PBEsol run on YTiVIr2 in I-4m2, tetragonal, on the lattice of YTiNbIr2 finished: average DOS within approximately ±0.2 eV of the Fermi level = 0.761 states/eV per atom
LAK run on Ba3SrPb2O8 in Amm2 (remark: doubtful: it includes the strain energy of another functional's geometry) finished: heat of formation = -2.26 eV/atom
rev-vdW-DF2 run on SnGeSe2 in Pmn2_1, orthorhombic, -0.5% uniaxial strain along [100] finished: cell volume per atom = 25.4 Å^3/atom
LDA run on SO2 in Fm-3m, cubic (remark: doubtful: it includes the strain energy of another functional's geometry) finished: heat of formation = 0.02 eV/atom
rev-vdW-DF2 run on Ta2Sn3Se10 in P-3m1, trigonal finished: average DOS within approximately ±0.4 eV of the Fermi level = 0.306 states/eV per atom
PET-OMat-S (machine-learned potential) run on ZrPd6Ga in Cmmm, orthorhombic, P4/mmm order finished: cell volume per atom = 15.7 Å^3/atom
HSE06 run on NaAu3GeTe4 in P-43m, cubic finished: calculated E_gap = 0.00 eV
PBEsol run on Mo2Cr2C3 in C2/m, monoclinic, -1.5% uniaxial strain along [010] finished: cell volume per atom = 10.2 Å^3/atom
PBEsol run on La4ZnCd2HgSi4 in C2 finished: average DOS within approximately ±0.4 eV of the Fermi level = 0.623 states/eV per atom
rev-vdW-DF2 run on RbPb2F5 in I4/mmm, tetragonal finished: calculated minimum direct band gap = 3.833 eV
r2SCAN run on Cu2HgSiS4 in I-42m, tetragonal, at 8 GPa finished: me* = 0.21 m_0
r2SCAN run on Na2Li2MoO4 in C2/m, monoclinic finished: cell volume per atom = 11.4 Å^3/atom
r2SCAN+D3(BJ) run on Sc2S3 in Fddd, orthorhombic, at 1.5 GPa finished: cell volume per atom = 20.5 Å^3/atom
r2SCAN run on Ta3Zr2CN4 in P3m1 finished: elastic stiffness c33 = 743.2 GPa, elastic stiffness c44 = 122.1 GPa, Poisson's ratio νH in the Hill approximation = 0.250, longitudinal wave speed cL in a polycrystal = 6.726 km/s, vt (polycrystal) = 3.884 km/s, Debye temperature from elastic wave velocities = 568.9 K
optPBE-vdW run on InBiS2 in R-3m, rhombohedral, +1.6% biaxial strain in the (0001) plane finished: average DOS within approximately ±0.2 eV of the Fermi level = 0.160 states/eV per atom, mean magnitude of the group velocity on the Fermi surface = 10.13 10⁵ m/s, energy difference ΔE with respect to the unstrained lattice = 4.050 meV/atom, avg. in-plane stress (+ = tension) = 1.560 GPa
r2SCAN run on AgCuSnTe3 in P21/m, -0.8% uniaxial strain along [100] finished: longest Sn–X distance (X = first-shell neighbor) = 3.087 angstrom, mean ε_trans = 0.202 %
HSE12s run on MgCdMn2Te4 in R3m, rhombohedral (remark: not the ground state) finished: net spin moment = 1.25 μB/atom
r2SCAN run on ScVTa2O8 in P2, monoclinic, -3% biaxial strain in the (001) plane finished: longest O–X distance (X = first-shell neighbor) = 2.110 angstrom, strain component in the direction normal to (001) = 2.711 %
PBEsol run on NiSbO4 in I4_1md, tetragonal, on the lattice of NiPO4 finished: net spin moment = 0.15 μB/atom
r2SCAN+SOC run on Mg4TiAg5 in P4/mmm, tetragonal finished: net spin moment = 0.11 μB/atom
HSE06 run on Rb2CrCl2Br2 in I4/mmm, tetragonal, spins alternating (101) planes finished: net spin moment = 0.00 μB/atom
LDA run on Hg6S4SeTe in P3m1, -2% uniaxial strain along [11-20] finished: cell volume per atom = 26.6 Å^3/atom
HSE06 run on Be8HfTi3 in Fmmm, orthorhombic (remark: doubtful: it includes the strain energy of another functional's geometry) finished: heat of formation = -0.16 eV/atom
HSE06 run on Mn2CoGe in P4/mmm, tetragonal, -1.5% biaxial strain in the (001) plane (remark: doubtful: it relaxed to a cell whose proportions differ from the given one's by over 8%) finished: net spin moment = 2.53 μB/atom [experimental value: unstrained Mn2CoGe (F-43m): saturation moment per atom = 0.7475 μB (polycrystal, 5 K, SQUID)]
r2SCAN+SOC run on Ti4VIn3 in I4/mmm, tetragonal, +1% uniaxial strain along [100] finished: average DOS within approximately ±0.2 eV of the Fermi level = 0.575 states/eV per atom, energy difference ΔE with respect to the unstrained lattice = 0.735 meV/atom, longitudinal stress in uniaxial tension (+) or compression (−) = 0.950 GPa
r2SCAN run on Sc2TiO in P6_3/mmc, hexagonal, on the lattice of Sc2ZrO finished: mean nearest-neighbour distance = 2.521 angstrom, avg. NN distance at the Ti site (12 neighbors) = 3.180 angstrom
HSE06 run on Sr2LaFe3O9 in P-3m1, trigonal, +1% biaxial strain in the (0001) plane, other dimensions held finished: net spin moment = 0.87 μB/atom
PBEsol run on Co5CuTi6 in Cmmm, orthorhombic, -1% biaxial strain in the (100) plane finished: net spin moment = 0.23 μB/atom
HSE06 run on Y3In4Al2 in C2/m, monoclinic finished: cell volume per atom = 23.7 Å^3/atom
r2SCAN run on Sc2ZrPd in P4/mmm, tetragonal, -0.5% biaxial strain in the (001) plane finished: strain component in the direction normal to (001) = 0.622 %
B3PW91 run on In3BP4 in Amm2, orthorhombic finished: calculated E_gap = 1.10 eV
HISS run on MgHf4N5 in Immm, orthorhombic finished: cell volume per atom = 11.3 Å^3/atom